DFT results

With GGA-PBEsol, we obtain for tetragonal LiGdMg₂ in I4/mmm, no. 139 a speed of sound (longitudinal, polycrystalline) of 3.521 km/s, an aggregate shear-wave velocity VS of 1.736 km/s and a Debye temperature (elastic) of 201.1 K.
With HSE06, we obtain for rhombohedral CdNa₄As₂ in R3̄m, no. 166 (+2.4% isotropic strain within the (0001) plane) a calculated Eg^dir of 1.201 eV, a directionally averaged hole effective mass (harmonic mean) of 0.640 mₑ, a strain energy per atom of 5.117 meV per atom and an average in-plane stress (tensile positive) of 1.121 GPa.
Calculations on orthorhombic ZrW₃S₆Te₂ in Imm2, no. 44 with optB88-vdW yield an electronic density of states near the Fermi level (within about 0.4 eV) of 0.414 states/eV per atom.
With HSE06+D3, we obtain for triclinic C₆H₈N₁₀O₁₀ in P1̄, no. 2 (+1.6% isotropic strain within the (010) plane) an average volume per atom of 10.3 Å^3/atom. When unstrained C6H8N10O10 (P-1) is measured, the volume is 10.11 Å³/atom (173 K, diffraction).
Calculations on tetragonal TcBa₂Se₄ in I4/mmm, no. 139 (+2.4% isotropic strain within the (100) plane) with r²SCAN yield a c lattice constant of 17.18 Å, a ρ of 5.644 g/cm3, a mean nearest-neighbour (NN) spacing of 2.769 Å, a min. Tc–1NN distance of 2.376 Å, a distance from technetium to the furthest atom in its first coordination sphere of 2.755 Å and an ε⊥ (normal to the (100) plane) of -1.921 %.
With GGA-PBEsol, we obtain for trigonal La₂BaSe₃ in P3̄m1, no. 164 an electronic density of states near the Fermi level (within about 0.2 eV) of 0.451 states/eV per atom, an arithmetic mean of the Voigt and Reuss shear moduli of 32.13 GPa, an E_VRH of 82.31 GPa, a single-crystal elastic constant C11 of 102.7 GPa, a single-crystal elastic constant C12 of 33.28 GPa and a single-crystal elastic constant C13 of 50.01 GPa.
With SevenNet-l3i5 (machine-learned potential), we obtain for orthorhombic Ru₃Co₂Sc₆ in Immm, no. 71 an arithmetic mean of the Voigt and Reuss shear moduli of 30.09 GPa, an E_VRH of 81.94 GPa, a polycrystalline Poisson's ratio ν (Hill average) of 0.362, a speed of sound (longitudinal, polycrystalline) of 4.856 km/s, an aggregate shear-wave velocity VS of 2.261 km/s and a Debye temperature (elastic) of 290.8 K.
Calculations on monoclinic C₁₈H₁₀Cl₂O₂S₂ in P2₁/c, no. 14 with HSE06+D3(BJ) yield an E_f of -0.12 eV per atom.
Calculations on tetragonal VLaNO in P4/mmm, no. 123 with TPSS yield a net spin moment of 0.00 Bohr magnetons per atom.
With vdW-DF-C09, we obtain for monoclinic SiF₄ in C2/c, no. 15 (+2% isotropic strain within the (001) plane) an average electron effective mass of 0.66 mₑ.
With GGA-PBEsol, we obtain for BaPdNiAl5 in Imm2 a calculated bandgap energy of 0.00 eV.
Calculations on triclinic C₈H₁₂S₄ in P1̄, no. 2 (at 1.5 gigapascals) with rVV10 yield a calculated Eg^dir of 1.284 eV.
Calculations on monoclinic AlGaN₂ in Cm, no. 8 (-0.8% isotropic strain within the (001) plane) with LDA yield a calculated Eg^dir of 3.167 eV.
With GGA-PBEsol, we obtain for monoclinic Ca₄SrBaO₆ in C2/m, no. 12 an average volume per atom of 15.2 Å^3/atom.
With PET-OMAD-S (machine-learned potential), we obtain for orthorhombic Y₄GeBiSe₂ in Imma, no. 74 (46% unlike-species pairs, Imma ordering) an energy per atom referenced to the P2/m atomic arrangement of 1.055 meV per atom.
With r2SCAN+rVV10, we obtain for rhombohedral Ni₃VTi₂ in R3̄m, no. 166 an electronic density of states near the Fermi level (within about 0.2 eV) of 1.273 states/eV per atom.
Calculations on cubic SnGaNb₆ in Pm3̄, no. 200 with AM05 yield an E_f of -0.20 eV per atom.
With rigid-ion Morse (force field), we obtain for Sc2TiO5 in Cmcm (+2.4% biaxial strain in the (001) plane) a strain energy per atom of 16.25 meV per atom and an average in-plane stress (tensile positive) of 8.118 GPa.
Calculations on rhombohedral WSc₆O₁₂ in R3̄, no. 148 (-1% [11̄00] uniaxial strain) with GGA-PBEsol (remark: doubtful) yield an average electron effective mass of 3.79 mₑ.
Calculations on tetragonal Sn₄Ti₂SrBaO₁₂ in I4mm, no. 107 (-1% isotropic strain within the (001) plane) with GW (G₀W₀@HSE06) yield a calculated bandgap energy of 3.09 eV.
Calculations on tetragonal Ru₅TaSi₄ in P4/mmm, no. 123 with MACE-MPA-0 (machine-learned potential) (remark: without LO-TO splitting) yield a highest-frequency Γ mode without LO–TO splitting of 412 cm^-1.
With MACE-MPA-0 (machine-learned potential), we obtain for monoclinic TiMg₂GeO₆ in C2/m, no. 12 an E_f of -2.55 eV per atom.
Calculations on tetragonal Zn₂AuPdTi₈ in I4/mmm, no. 139 with TM (remark: doubtful: it includes the strain energy of another functional's geometry) yield an E_f of -0.28 eV per atom.
With r²SCAN, we obtain for tetragonal AlTlAgCuS₄ in I4̄, no. 82 an E_f of -0.61 eV per atom.